Simulation summary

In experiments on Sr4Fe4O11 (Cmmm), the ordered moment is 3.55 μB (orthorhombic oxygen-vacancy-ordered perovskite, powder, for Fe, neutron diffraction). DFT (r2SCAN) predicts that Sr₄Fe₄O₁₁ (Cmmm) has a density of states within about 0.4 eV of the Fermi level of 0.193 states/eV per atom, a spin polarisation near the Fermi level of -36.70 % and a largest spin moment on one atom of 3.828 μB.
rVV10 gives alpha-GeSe ((100) plane strained biaxially by -2%) a longest distance from Ge to its first shell of neighbours of 2.624 Å and a strain normal to the (100) plane of 0.917 %.
PET-OMat-S+D3(BJ) (machine-learned potential) predicts that ordered W₀.₅Mo₀.₅Se₂ (P6̄m2) ((0001) plane strained biaxially by +1.5%) has a lowest optical phonon at the zone centre (negative if imaginary) of 23.72 cm⁻¹.
PBE+D3(BJ) gives VPtS4 (C2/m) (on the lattice of VPtSe4) a mean distance to the nearest neighbour of 2.422 Å and a mean distance from the S site to its 3 nearest neighbours of 2.426 Å.
GFN1-xTB (tight binding) gives zinc blende Si₀.₅Ge₀.₅ (F4̄3m) a volume of 23 Å³/atom.
HSEsol gives LiAg₃Al₄O₈ (C2) a calculated band gap of 2.8 eV.
Experiment gives Sb2Se1.5Te1.5 (alloy) an optical gap of 0.09 eV (optical properties). PW91 predicts that Sb4Se3Te3 (C2/m) has a calculated band gap of 0.0 eV.
DFT-PBE predicts that NbN (Fm3̄m) (remark: without LO-TO splitting) has a highest zone-center phonon frequency of 375 cm-1.
DFT (LDA) predicts that Pb₂GeSiO₈ (C2/m) (at the lattice parameters of Sn₂GeSiO₈) has a calculated band gap of 1.1 eV.
DFT-PBEsol predicts that ordered Ga₀.₅Al₀.₅P (Cm) has a formation energy of -0.5 eV/atom.
B3LYP gives Al4P3Bi (Amm2) a calculated band gap of 1.1 eV.
PET-MAD-S 1.6 (machine-learned potential) predicts that Y₃TlP₄ (Pm3̄m) has a lowest optical phonon at the zone centre (negative if imaginary) of 24.21 cm⁻¹.
Measurements on unstrained In0.5Ga0.5P (alloy, F-43m) find a highest zone-centre phonon of 372 cm⁻¹ (infrared transmission). DFT (r2SCAN) predicts that ordered In₀.₅Ga₀.₅P (P3m1) ((0001) plane strained biaxially by +4.5%) (remark: without LO-TO splitting) has a highest zone-center phonon frequency of 358 cm-1.
DFT-PBEsol gives AgAl₄ (P6̄m2) ((112̄0) plane strained biaxially by +2%) a density of states within about 0.2 eV of the Fermi level of 0.363 states/eV per atom, an energy relative to the unstrained cell of 2.569 meV/atom and a mean in-plane stress, positive in tension of 1.869 GPa.
In experiments on MoN (phase not stated), the formation enthalpy is -70 kJ/mol. PET-OMat-S (machine-learned potential) gives zinc blende MoN a formation energy of -0.2 eV/atom.
DFT-PBEsol gives Nb4C3Si (P63/mmc) (+1.2% shear strain between [0001] and [1-100]) a density of states within about 0.4 eV of the Fermi level of 0.435 states/eV per atom, an energy relative to the unstrained cell of 1.152 meV/atom and a shear stress of 2.484 GPa.